Crystal  Space group  Case  Functional  Mean atomic volume [Å³/atom]  experiment
trigonal MgHgZn<sub>2</sub>Te<sub>4</sub>  P3m1  -  MACE-MPA-0+D3(BJ) (machine-learned potential)  31  -
Cu10InSn  C2/m  -  vdW-DF3-opt2  13  -
trigonal WMo<sub>2</sub>O<sub>8</sub>  P-3m1  -3% biaxial strain in the (0001) plane  rVV10  15  -
tetragonal Na<sub>2</sub>CsNbO<sub>4</sub>  I-42m  -1% biaxial strain in the (001) plane  PBEsol  18  -
orthorhombic Cs<sub>4</sub>Na<sub>2</sub>Li<sub>2</sub>TeSe<sub>3</sub>  Fmm2  -  PBEsol  32  -
tetragonal Co<sub>4</sub>NiAu  P4/mmm  -  r²SCAN  12  -
rhombohedral SnCd<sub>3</sub>SSe<sub>3</sub>  R3m  at 1.5 GPa  SevenNet-l3i5 (machine-learned potential)  23  -
monoclinic ordered AlSe<sub>0.25</sub>S<sub>0.75</sub>  Cm  -  MACE-MPA-0+D3(BJ) (machine-learned potential)  22  -
orthorhombic ordered Sn<sub>0.75</sub>Si<sub>0.25</sub>O<sub>2</sub>  Cmmm  -  LAK  11  -
gamma′-GaSe  R-3m  -4.5% biaxial strain in the (0001) plane  PBEsol+D3  22  unstrained GaSe (P63/mmc): volume = 24.24 Å³/atom (diffraction)
orthorhombic LaVO<sub>4</sub>  Pban  -  SOGGA  13  LaVO4 (P21/c): volume = 13.90 Å³/atom (293 K, diffraction)
trigonal Cd<sub>2</sub>Be<sub>4</sub>S<sub>3</sub>Se<sub>3</sub>  P3m1  -  HISS+SOC  19  -
orthorhombic K<sub>2</sub>CaH<sub>3</sub>F  Immm  -  LDA  17  -
hexagonal Sc<sub>2</sub>GeS  P6<sub>3</sub>/mmc  -  vdW-DF3-opt2  19  -
Ba2YZrO6  C2/m  +2.4% biaxial strain in the (001) plane  MACE-MPA-0 (machine-learned potential)  17  -
orthorhombic ordered Si<sub>0.5</sub>Sn<sub>0.5</sub>  I2<sub>1</sub>2<sub>1</sub>2<sub>1</sub>  -  r²SCAN  27  -